How well do first-principles methods describe TbAl2Ge2 (P-3m1)?

Lattice constant c. Calculations give 6.64 Å with DFT (PBEsol). Measurements give 6.661 Å (diffraction).

Volume. Calculations give 20.73 Å³/atom with r2SCAN meta-GGA, 20.54 Å³/atom with r2SCAN+rVV10, 20.41 Å³/atom with DFT (PBEsol), 20.49 Å³/atom with vdW-DF-cx and 21.18 Å³/atom with CHGNet 0.3.0 (machine-learned potential). Experiment gives 20.72 Å³/atom (diffraction).

Lattice constant a. Calculations give 4.213 Å with DFT (PBEsol). In the lab it is 4.238 Å (diffraction).